## Na2Ca4Ni3ScO12 (space group #5)
DFT (r2SCAN) results
calculated band gap: 0.90 eV

## Cu3PdSbSe5 (space group #19)
r²SCAN+rVV10 results
calculated band gap: 0.00 eV

## CaPb(BO3)2 (space group R-3)
hybrid DFT (HSE06) results
calculated band gap: 3.63 eV

## Tl6Ba6Hf4IrTa7O36 (space group P3m1)
hybrid DFT (HSE06) results
calculated band gap: 2.67 eV

## L21 LuCo2Sn
DFT (r2SCAN) results
calculated band gap: 0.00 eV

## vacancy-ordered double perovskite Cs2SnBr6 (space group Fm-3m)
hybrid DFT (HSE06) results
calculated band gap: 2.36 eV

## BaCr2SnS5 (space group P21/c)
DFT (r2SCAN) results
calculated band gap: 1.56 eV

## antiperovskite Sr3BiN
HSE06 with spin-orbit coupling results
calculated band gap: 0.60 eV
lab value: optical gap 0.89 eV (at an unstated temperature, by diffuse reflectance, on a powder)

## Ba4TiIr2O12 (space group #166)
DFT (r2SCAN) results
calculated band gap: 0.69 eV

## Ge2B2O7 (space group C2/m)
hybrid DFT (HSE06) results
calculated band gap: 4.72 eV

## Ca2Y2MnFeZr2O12 (space group Cc)
hybrid DFT (HSE06) results
calculated band gap: 2.54 eV

## Zr2IrPtGeSb (space group #25)
DFT (r2SCAN) results
calculated band gap: 1.28 eV

## Te2S4 (space group #36)
rev-vdW-DF2 results
calculated band gap: 0.99 eV

## YPaOs (space group Pnma)
DFT (r2SCAN) results
calculated band gap: 0.00 eV

## Li5Nb6O18 (space group P1)
DFT (r2SCAN) results
calculated band gap: 1.09 eV

## Ga2TeSe2 (space group I41md)
hybrid DFT (HSE06) results
calculated band gap: 2.52 eV

## Pt2CrO7 (space group P-3)
r²SCAN+rVV10 results
calculated band gap: 1.15 eV

## ordered AgHg0.5Zn0.5Br2 (space group #121)
hybrid DFT (HSE06) results
calculated band gap: 1.75 eV

## Cs2PbSn (space group C2/c), start: r²SCAN
GW (G₀W₀@r²SCAN) results
calculated band gap: 1.73 eV

## ScAl2B6 (space group #191)
DFT (r2SCAN) results
calculated band gap: 0.00 eV

## zinc telluride (space group #160)
HSE06+D3 results
calculated band gap: 2.45 eV
lab value: ZnTe (F-43m): band gap 2.28 eV (298 K)

## SnS3 (space group #113)
r²SCAN+rVV10 results
calculated band gap: 0.52 eV

## BiScTe3 (space group #129)
r²SCAN+rVV10 results
calculated band gap: 0.00 eV

## boron nitride (space group #160)
GW (G₀W₀@r²SCAN) results
calculated band gap: 8.03 eV
lab value: BN (hexagonal (α-BN), P63/mmc): band gap 6.0 eV (approximate)

## MgFe2Al2HfV2O12 (space group #1)
r²SCAN+U results
calculated band gap: 0.94 eV

## BeAl2GeO6 (space group #33), no spin
hybrid DFT (HSE06) results
calculated band gap: 6.51 eV

## BaLaNbO5 (space group P1)
DFT (r2SCAN) results
calculated band gap: 3.23 eV

## Ta3MoFe8 (space group #160)
DFT (r2SCAN) results
calculated band gap: 0.00 eV

## Li11TiP5 (space group Cm)
DD-RSH-CAM results
calculated band gap: 1.55 eV

## SbAs3Te6 (space group #11)
hybrid DFT (HSE06) results
calculated band gap: 0.67 eV

## arsenic telluride (space group #206)
hybrid DFT (HSE06) results
calculated band gap: 0.98 eV
lab value: As2Te3 (amorphous): optical gap 0.83 eV (298 K, Tauc gap)

## TiTaMn4 (space group P63mc)
DFT (r2SCAN) results
calculated band gap: 0.00 eV